Calculated properties

monoclinic MgPd$_{5}$P$_{4}$ [P2$_{1}$/c, #14] by r2SCAN+rVV10 => ρ$_{calc}$ 7.19 g/cc, energy above the convex hull of competing phases 56 meV/atom, E$_{coh}$ per atom 4.35 eV atom⁻¹, D(E$_{F}$) 0.32 per eV per atom
rhombohedral SnP$_{2}$S$_{6}$ [R3, #146] by evGW0 => calculated electronic band gap 2.64 eV [lab value: band gap 2.3 eV (layered rhombohedral R3, single crystal, UV-Vis-NIR transmission)]
rhombohedral YCu$_{3}$AlTc$_{3}$O$_{12}$ [R$\bar{3}$, #148] by r2SCAN+U => calculated smallest direct band-gap energy E$_{g}$,dir 0.92 eV
monoclinic thallium gallium diselenide (TlGaSe$_{2}$) [C2/c, #15] by r2SCAN+rVV10 (remark: the crystal is unstable) => energy released on O$_{2}$ uptake 4.81 eV per molecule